GW (G0W0@PBEsol) gives cubic BAs (+4.5% uniaxial strain along [111]) a computed VBM–CBM gap of 1.58 eV. Experiment gives unstrained BAs (zincblende, F-43m) a band gap of 1.83 eV (single crystal, UV-Vis transmission).
DFT-r2SCAN gives zircon-type LuVO4 (I41/amd) a computed VBM–CBM gap of 3.29 eV. Experimentally, LuVO4 (I41/amd) has a band gap of 3.79 eV (normal-incidence reflectance maximum).
DFT-PBEsol gives Na4MgZn3As4 (I-42m) a computed VBM–CBM gap of 0.48 eV.
HSE06@PBE predicts that rock salt LiCl (+3% biaxial strain in the (110) plane) has a computed VBM–CBM gap of 7.35 eV. When unstrained LiCl (NaCl structure, Fm-3m) is measured, the band gap is 9.4 eV.
GLLB-SC gives ZrSiC2 (R3m) a computed VBM–CBM gap of 2.06 eV.
DFT-HSE06 predicts that zinc-blende ZnS (F-43m) has a computed VBM–CBM gap of 3.47 eV. Experiment gives ZnS (F-43m) a band gap of 3.6 eV (β, 0 K).
DFT (LDA) gives SnP3 (R-3m) a computed VBM–CBM gap of 0.00 eV.
DFT (LDA) predicts that antiperovskite Sr3NSb (+1.6% biaxial strain in the (111) plane) (remark: doubtful: the gap is so narrow that the bands may be crossed or inverted) has a computed VBM–CBM gap of 0.07 eV. As measured, unstrained Sr3NSb (Pm-3m) has a band gap of 1.15 eV (powder, diffuse reflectance).
PBE0@PBE predicts that NaNCO (R3m) has a computed VBM–CBM gap of 6.71 eV.
DFT-PBEsol gives LaAg3B2 (P6/mmm) a computed VBM–CBM gap of 0.00 eV.
GW (G0W0@PBE) gives rock salt MgO (at 1.5 GPa) a computed VBM–CBM gap of 7.27 eV. Measurements on MgO (rock salt, Fm-3m) at ambient pressure find a band gap of 7.83 eV.
DFT-PBE predicts that BaAlGeH (P3m1) has a computed VBM–CBM gap of 0.75 eV.
DFT-PBEsol gives GaB2As2Sb (I-4m2) (remark: doubtful: the gap is so narrow that the bands may be crossed or inverted) a computed VBM–CBM gap of 0.12 eV.
HSE06@PBE predicts that Al3P2N (Cmc21) has a computed VBM–CBM gap of 2.70 eV.
PBE0@PBE gives dolomite-type MgB2SnO6 a computed VBM–CBM gap of 6.53 eV.
PBEsol+U gives NaLiCo2O4 (R-3m) (1 + 1 superlattice) a computed VBM–CBM gap of 2.33 eV.
DFT-PBEsol gives 2H-CuScO2 (P63/mmc) a computed VBM–CBM gap of 2.35 eV. Measurements on CuScO2 (phase not stated) find an optical gap of 3.3 eV.
HSE06@PBE predicts that zincite (ZnO) has a computed VBM–CBM gap of 2.58 eV. When it is measured, the band gap is 3.2 eV (bulk).
DFT (LDA) gives BeZnS2 (P3m1) (-1.5% biaxial strain in the (0001) plane) a computed VBM–CBM gap of 2.88 eV.
B3LYP predicts that ScGaAl2N4 (P4mm) has a computed VBM–CBM gap of 2.36 eV.
DFT-PBE predicts that B2 ZrRu (Pm-3m) (at 2 GPa) has a computed VBM–CBM gap of 0.00 eV.
HSE06@PBE gives ZB InP (+1.2% uniaxial strain along [110]) a computed VBM–CBM gap of 1.27 eV. In experiments on unstrained InP (sphalerite, F-43m), the band gap is 1.35 eV (at Γ).
DFT-HSE06 predicts that 3C-SiC (F-43m) has a computed VBM–CBM gap of 2.25 eV. Measurements on SiC (F-43m) find a band gap of 2.2 eV (3C, bulk).
WC predicts that KF (Fm-3m) has a computed VBM–CBM gap of 6.26 eV. Experimentally, it has a band gap of 10.9 eV.